Computed values

PET-OMat-S (machine-learned potential) predicts that VSnS4 (vanadium tin sulfide) in Cmmm, #65 (remark: without LO-TO splitting) has a highest optical phonon frequency at Γ of 356 1/cm.
HSE06 gives NiO6SbV in Cc, #9 (remark: not the ground state) a largest single-site spin moment (m_max) of 1.671 μ_B.
MACE-MPA-0 (machine-learned potential) predicts that InAlO3 (indium aluminum oxide) in R-3c, #167 has an arithmetic mean of the Voigt and Reuss shear moduli of 49.85 GPa, a VRH Young's modulus of 136.6 GPa, a C11 of 288.2 GPa, a C12 of 233.2 GPa, a C13 of 80.21 GPa and a C33 of 262.4 GPa.
LDA predicts that ZnCdO2 (zinc cadmium oxide) in P4/mmm, #123 (+2.4% biaxial strain in the (100) plane) has a V/N of 11.4 Å³/atom.
PBEsol predicts that CdMgGa4O8 (cadmium magnesium gallium oxide) in F-43m, #216 (remark: doubtful) has a hole effective mass m_h* harmonically averaged over directions of 3.594 mₑ.
PBE gives Sr3SO6 in Cmcm (at 2 GPa) (remark: doubtful) a hole effective mass m_h* harmonically averaged over directions of 1.446 mₑ.
PET-OMat-S (machine-learned potential) gives InGaO3 (indium gallium oxide) in Cm, #8 (-1.5% uniaxial strain along [010]) a strain energy per atom of 1.594 meV/atom and a uniaxial stress (tension positive) of -2.729 GPa.
rVV10 gives FeBr3 (iron bromide) in R-3, #148 (+1.2% biaxial strain in the (0001) plane) an out-of-plane strain normal to (0001) of -0.602 %.
PET-MAD-S 1.6 (machine-learned potential) predicts that InSrN in P42/mmc has an incompressibility of 61 GPa.
PBE predicts that PbFeO2 (lead iron oxide) in P4/mmm, #123 has a net magnetic moment μ of 0.78 μB per atom.
PBE gives L12 MnNi3 (-2.25% biaxial strain in the (001) plane) a V/N of 11.1 Å³/atom. In experiments on unstrained MnNi3 (Pm-3m), the volume is 11.60 Å³/atom (diffraction).
LDA predicts that SnGe in P3m1 (+2% biaxial strain in the (0001) plane, other dimensions held) has a computed VBM–CBM gap of 0.00 eV.
PBE gives Pb2TiMnO6 (lead titanium manganese oxide) in P4/mmm, #123 (remark: doubtful: it includes the strain energy of another functional's geometry) an enthalpy of formation of -1.78 eV/atom.
WC predicts that Ta2Si (tantalum silicide) in P-3m1, #164 has a D(E) averaged from about 0.2 eV below to about 0.2 eV above E_F of 0.413 states/eV per atom and a ⟨v_F⟩ of 4.790 10⁵ m/s.
PBE gives CSiV in Fdd2, #43 (at 1.5 GPa) a lattice constant a of 4.971 angstrom, a lattice constant c of 7.255 angstrom, a mass density of 4.841 g cm⁻³, a nearest-neighbor distance averaged over all atoms of 1.996 angstrom and a V-site bond length averaged over the 3 nearest neighbours of 2.133 angstrom.
PBEsol predicts that Al6As2PSb3 in P3m1, #156 has a transverse elastic wave velocity in the polycrystal of 2.957 km s⁻¹ and an elastic-constant Debye temperature T_D of 333.1 K.
GFN1-xTB (tight binding) predicts that γ-BrCu (+1.6% uniaxial strain along [110]) (remark: without LO-TO splitting) has a highest optical phonon frequency at Γ of 169 1/cm. Measurements on unstrained BrCu (F-43m) find a highest zone-centre phonon of 138 cm⁻¹ (single crystal, 80 K, Raman).
PBEsol gives NbP (niobium phosphide) in Fm-3m, #225 a V/N of 15.8 Å³/atom.
SevenNet-0 (machine-learned potential) predicts that BaCaHf2O6 (barium calcium hafnium oxide) in P4/mmm, #123 has an arithmetic mean of the Voigt and Reuss shear moduli of 89.09 GPa, a VRH Young's modulus of 226.4 GPa, a C11 of 324.8 GPa, a C12 of 90.60 GPa, a C13 of 82.46 GPa and a C33 of 319.8 GPa.
PBE predicts that F3La4N3 in P2/m, #10 has a hole effective mass m_h* harmonically averaged over directions of 1.606 mₑ.
SevenNet-l3i5 (machine-learned potential) predicts that tetragonal OSZr in P4/nmm, #129 (-1% biaxial strain in the (001) plane) has a V/N of 13.9 Å³/atom. Measurements on unstrained OSZr (P213) find a volume of 15.40 Å³/atom (diffraction).
SevenNet-l3i5 (machine-learned potential) gives HfTaC2 (hafnium tantalum carbide) in P4/mmm, #123 a C44 of 142.8 GPa.
LDA predicts that CuSnO2 in Pmm2 (remark: doubtful: it includes the strain energy of another functional's geometry) has an enthalpy of formation of -0.91 eV/atom.
r²SCAN predicts that TiHfCN in Pm (+1.6% uniaxial strain along [001]) has a D(E) averaged from about 0.4 eV below to about 0.4 eV above E_F of 0.291 states/eV per atom, a strain energy per atom of 3.811 meV/atom and a uniaxial stress (tension positive) of 7.065 GPa.